First-principles data

| formula | symmetry | method | result | experimental value |
|---|---|---|---|---|
| AlF3 | Pm-3m | r2SCAN | bulk modulus 136 GPa | AlF3 (R-3c): bulk modulus = 53.06 GPa (powder, 295 K, diamond-anvil X-ray diffraction) |
| Ga3AlSbAs3 | R3m, rhombohedral | HSE06 | computed minimum vertical gap between the valence and conduction bands 0.99 eV; density 4.95 g cm⁻³ | - |